Calculated properties

Calculations on In5NP2As2 (R3m) with PET-MAD-S 1.6+D3(BJ) (machine-learned potential) yield a cell volume per atom of 24 A^3/atom.
Calculations on Ga4Te5Se (P1) with DFT-r2SCAN yield a cell volume per atom of 31 A^3/atom.
With HSE12s, we obtain for MgCdIn (F4̄3m) a cell volume per atom of 26 A^3/atom.
With DFT-HSE06, we obtain for ruthenium aluminide (P2₁3) a cell volume per atom of 14 A^3/atom. Experimentally, RuAl (Pm-3m) has a volume of 13.39 Å³/atom (diffraction).
With DFT (LDA), we obtain for CdHg₅Te₆ (P3m1) (-0.8% uniaxial strain along [0001]) a cell volume per atom of 34 A^3/atom.
With DFT-PBEsol, we obtain for W5Ru3 (P4/mmm) a cell volume per atom of 15 A^3/atom.
Calculations on Ga₅NP₃As (Imm2) with DFT (LDA) yield a cell volume per atom of 18 A^3/atom.
Calculations on ZrMoN₂ (P312) with DFT-PBEsol yield a cell volume per atom of 11 A^3/atom.
Calculations on ordered Cd₀.₂₅Hg₀.₂₅Zn₀.₅Te (Cm) with DFT-HSE06 yield a cell volume per atom of 32 A^3/atom.
With DFT-PBEsol, we obtain for ordered Mg₀.₅Zn₀.₅S₀.₅Se₀.₅ (P6₃mc) a cell volume per atom of 23 A^3/atom.
Calculations on Ca₂AuCuP₂ (P6̄m2) (-1% biaxial strain in the (10-10) plane) with DFT-PBEsol yield a cell volume per atom of 19 A^3/atom.
Calculations on Ti₂CAs (R3̄m) with TPSS yield a cell volume per atom of 13 A^3/atom.
With DFT-r2SCAN, we obtain for LaW2Ge2C (P4/mmm) a cell volume per atom of 17 A^3/atom.
Calculations on ordered Si₀.₅Ge₁.₅N₂O (P1) with DFT-PBEsol yield a cell volume per atom of 13 A^3/atom.
Calculations on RuCd₂ (I4/mcm) with optB86b-vdW yield a cell volume per atom of 19 A^3/atom.
With PET-MAD-S 1.6 (machine-learned potential), we obtain for Y2ScPt6Pd3 (C2/m) a cell volume per atom of 17 A^3/atom.